{"compound": "WRuO4", "space_group": "#187", "method": "HSE06", "total magnetic moment per atom [μB/atom]": 0.31}
{"compound": "bcc strontium", "method": "PBE+SOC", "electronic DOS in a window of about ±0.2 eV centered on the Fermi energy [states/eV per atom]": 1.160}
{"compound": "HgZn2Pb", "space_group": "#216", "method": "r²SCAN", "electronic DOS in a window of about ±0.2 eV centered on the Fermi energy [states/eV per atom]": 0.388, "⟨vF⟩ [10⁵ m/s]": 11.51}
{"compound": "Ba2TiSnO6", "space_group": "#225", "method": "WC", "electron effective mass m* [mₑ]": 0.45}
{"compound": "hafnium(IV) selenide", "space_group": "#194", "method": "rVV10", "remark": "without LO-TO splitting", "highest phonon wavenumber at q = 0 (without LO–TO splitting) [cm⁻¹]": 220}
{"compound": "CdHgSeTe", "space_group": "P3m1", "system": "-2% biaxial strain in the (0001) plane", "method": "PBE", "strain-induced change in total energy [meV per atom]": 6.069, "mean in-plane normal stress in the tension-positive convention [GPa]": -1.412}
{"compound": "H2ZnSO5", "space_group": "#2", "system": "(100)-plane biaxial strain: -3.6%", "method": "PBEsol", "cell volume per atom [Å³/atom]": 9.3, "experiment": "unstrained H2ZnSO5 (C2/c): volume = 9.83 Å³/atom (diffraction)"}
{"compound": "ytterbium(II) selenide", "space_group": "#225", "system": "at the lattice parameters of YbS", "method": "r²SCAN0", "theoretical energy band gap [eV]": 1.28, "experiment": "unstrained YbSe (Fm-3m): optical gap = 1.5 eV (optical absorption)"}